1. O5 Ta2 (Cmmm, No. 65), +3.6% shear deformation between [100] and [010]: r²SCAN energy relative to the unstrained cell 0.839 meV/atom, shear stress 0.558 GPa
2. TaNi6In (P4/mmm): PBEsol+DMFT largest lasting moment of a d shell in the paramagnet 0.039 μB, largest instantaneous moment of a d shell 1.030 μB, mass enhancement of the quasiparticles 1.271
3. MoSi2-type Ti₂Zn: HSE volume 16 Å³ per atom
4. Mg1 Sc1 Ti1 (P4/nmm, No. 129): MACE-MPA-0 (machine-learned potential) formation energy 0.0 eV per atom
5. KNaBa2Br6 (R3), -0.75% biaxial strain in the (0001) plane: PET-OMat-S (machine-learned potential) energy relative to the unstrained cell 0.179 meV/atom, mean in-plane stress, positive in tension -0.113 GPa
6. Ag2 Ba1 Ge2 (I4/mmm, No. 139): PET-OMAD-S (machine-learned potential) volume 22 Å³ per atom; vs measured: volume = 22.42 Å³/atom (diffraction)
7. Ag2HfSeTe2 (Cmc21): GGA-PBEsol volume 25 Å³ per atom
8. Al5 Ta1 Ti2 (Pmmm, No. 47): vdW-DF-cx volume 16 Å³ per atom
9. Ni1 Rh1 W6 (Pm3̄, No. 200): r²SCAN density 17.46 g/cm³, mean distance to the nearest neighbour 2.532 Å, lattice constant a 4.936 Å, mean distance from the W site to its 14 nearest neighbours 2.868 Å
10. Au1 Cu1 Pd2 V6 (Amm2, No. 38): r²SCAN volume 14 Å³ per atom
11. LiScPd2 (P4/mmm): WC volume 15 Å³ per atom
12. Au1 Pt2 (P3̄m1, No. 164): MS0 volume 15 Å³ per atom
13. Al3 Ti2 W1 (Cmmm, No. 65): HSE formation energy -0.3 eV per atom
14. ordered Sc₀.₂₅Al₀.₇₅N (P3m1, No. 156), biaxial ε_∥ = -2%, (0001) plane: GGA-PBEsol energy relative to the unstrained cell 10.37 meV/atom, mean in-plane stress, positive in tension -7.520 GPa
15. N2 Si1 Sr1 (I4̄2d, No. 122): HSE volume 13 Å³ per atom; vs measured: N2 Si1 Sr1 (P21/c): volume = 13.71 Å³/atom (150 K, diffraction)
16. ScAsSe3 (P21/m): HSE volume 25 Å³ per atom